DFT results

## tetragonal BaTiO3 [P4mm, tetragonal], (001) plane strained biaxially by -2.4%
HSE03 results
calculated direct band gap: 3.850 eV
measured: unstrained BaTiO3 (tetragonal, P4mm): smallest direct gap 3.05 eV (single crystal, 298 K, from k^2 extrapolation, optical absorption edge)

## ordered Cd0.5Hg0.5Cl2 [P-4m2, tetragonal]
GW (G₀W₀@PBEsol) results
calculated direct band gap: 3.333 eV

## ZrTiO4 [I-4m2]
LDA (VWN) results
calculated direct band gap: 2.483 eV
measured: ZrTiO4 (alloy, Pbcn): band gap 3.65 eV (diffuse reflectance at room temperature)

## MgTe [P63mc, hexagonal]
HSEsol results
calculated direct band gap: 3.148 eV
measured: MgTe (F-43m): band gap 3.5 eV (quoted in the Experimental column of Table 1)

## In2GeSiO7 [Cm, monoclinic], (010) plane strained biaxially by -1%
PBEsol results
calculated direct band gap: 2.576 eV

## orthorhombic MgSiN2 [Pna21, orthorhombic]
WC results
calculated direct band gap: 4.462 eV
measured: MgSiN2 (Pna21): smallest direct gap 6.35 eV (film, optical transmittance)

## cubic BP
HSE06@PBE results
calculated direct band gap: 4.296 eV
measured: BP (F-43m): smallest direct gap 4.25 eV (film, photo- and electroreflectance)

## ordered GaTe0.5Se0.5 [P3m1, trigonal], external pressure of 4 GPa
r²SCAN+D3(BJ) results
calculated direct band gap: 0.799 eV
measured: GaTe0.5Se0.5 (alloy, monoclinic, C2/m): band gap 1.8 eV (nanostructure, photoluminescence)